At the r2SCANh level, Ca2H3Br (P-3m1, No. 164) shows an average volume per atom of 15 Å³/atom.
At the DFT (r2SCAN) level, Mn7PoO12 (Pmm2) shows a heat of formation of -1.9 eV/atom.
At the hybrid DFT (HSE06) level, the cesium thallium tantalum oxide CsTlTa2O6 (Imma, No. 74) shows a computed energy band gap of 2.2 eV.
At the r2SCAN+rVV10 level, the lithium nickel manganese oxide Li3Ni2Mn3O8 (R-3m, No. 166) shows a mass density of 5.01 g/cm^3, an E_hull (compound itself excluded from the hull) of 79 meV atom⁻¹ and an atomisation energy per atom of 4.90 eV/atom.
According to r2SCAN+rVV10, the lanthanum copper arsenide La3Cu3As4 (R-3m, No. 166) has a mass density of 6.88 g/cm^3, an E_hull (compound itself excluded from the hull) of 48 meV atom⁻¹, an atomisation energy per atom of 4.82 eV/atom and a density of states at the Fermi energy of 0.07 per eV per atom.
At the r2SCAN+rVV10 level, K2Mn2OSe2 (I4/mmm, No. 139) shows a total magnetic moment per atom of 0.0 μB/atom.
According to DFT (PBE), the cerium titanium nitride Ce2Ti7N11 (C2/m, No. 12) has a K0 of 224 GPa.
At the DFT (PBEsol) level, intermetallic TmNi4In (F-43m, No. 216) shows a mass density of 10.47 g/cm^3 and a density of states at the Fermi energy of 0.77 per eV per atom.
At the DFT (PBE) level, intermetallic RhIrIn2 (P4/mmm, No. 123) shows a heat of formation of -0.2 eV/atom.
According to DFT (r2SCAN), the iron rhodium oxide Fe3RhO6 (R3, No. 146) has an average volume per atom of 10 Å³/atom.
At the r2SCAN+rVV10 level, Cs3LaSb2 (Ibam) shows an average volume per atom of 52 Å³/atom.
At the hybrid DFT (HSE06) level, Bi2Ge3Te6 (R3m) shows a computed Eg^dir of 0.53 eV. As measured, Bi2Ge3Te6 (R-3m) has a band gap of 0.24 eV (0 K, intrinsic conductivity against temperature).
According to DFT (r2SCAN), the lutetium osmium iridium boride LuOs2IrB2 (Cmmm, No. 65) (without spin polarization) has an average volume per atom of 13 Å³/atom.
At the r2SCAN+U level, the vanadium oxide V3O4 (I41md, No. 109) shows a maximum local magnetic moment of 1.81 μB, a Js of 0.00 T and an energy gain of the FM state over the most stable alternative spin configuration of -68 meV per magnetic atom.
At the r2SCAN+U level, the yttrium bismuth iron oxide YBi3Fe4O12 (Pm, No. 6) shows a total magnetic moment per atom of 0.0 μB/atom.
According to DFT (PBE), the zirconium beryllium hydride ZrBe2H2 (P-3m1, No. 164) has a mass density of 4.39 g/cm^3, an E_hull (compound itself excluded from the hull) of 84 meV atom⁻¹, an atomisation energy per atom of 3.93 eV/atom and a density of states at the Fermi energy of 0.04 per eV per atom.
According to DFT (r2SCAN), intermetallic Ta3NbOs4Ga2 (R-3m, No. 166) has an average volume per atom of 16 Å³/atom.
At the DFT (PBE) level, the lutetium platinum germanide Lu4Pt3Ge2 (P-62m, No. 189) shows an average volume per atom of 20 Å³/atom.
At the DFT (PBE) level, the potassium platinum telluride KPtTe2 (C2/m, No. 12) shows a heat of formation of -0.6 eV/atom.
According to DFT (r2SCAN), the rubidium gallium hydride RbGaH2 (Cmcm, No. 63) has an average volume per atom of 20 Å³/atom. When RbGaH2 (Pnma) is measured, the volume is 19.94 Å³/atom (298 K, diffraction).
According to DFT (PBE), the potassium manganese hydride K2MnH6 (Fm-3m, No. 225) has a heat of formation of -0.1 eV/atom.
At the hybrid DFT (HSE06) level, the barium lead tungsten oxide Ba2PbWO6 (I4/m, No. 87) shows a computed Eg^dir of 3.14 eV, a mass density of 7.88 g/cm^3 and an E_hull (compound itself excluded from the hull) of 72 meV atom⁻¹.
At the r2SCAN+U level, the manganese vanadium rhenium oxide MnVReO7 (R3, No. 146) shows a mass density of 3.55 g/cm^3 and an E_hull (compound itself excluded from the hull) of 80 meV atom⁻¹.
According to hybrid DFT (HSE06), AuGaO2 (R-3m) has a computed energy band gap of 1.0 eV.